formula  space group  case  theory  atomic volume [A^3/atom]  observed
tausonite (SrTiO₃)  -  -0.75% (001) biaxial strain  DFT-r2SCAN  11.9  unstrained SrTiO3 (Pm-3m): volume 11.85 Å³/atom (diffraction)
Cd2Zn2S3Se  P3m1  +2.4% uniaxial strain along [1-100]  Stillinger-Weber (force field)  23.1  -
SrSnO₃ (strontium tin oxide)  R3̄  -  DFT-PBEsol  14.7  SrSnO3 (Pnma): volume 13.13 Å³/atom (diffraction)
3R-LaCuO₂  -  +1.5% (0001) biaxial strain  MACE-MPA-0 (machine-learned potential)  18.8  unstrained LaCuO2 (R-3m): volume 18.10 Å³/atom (diffraction)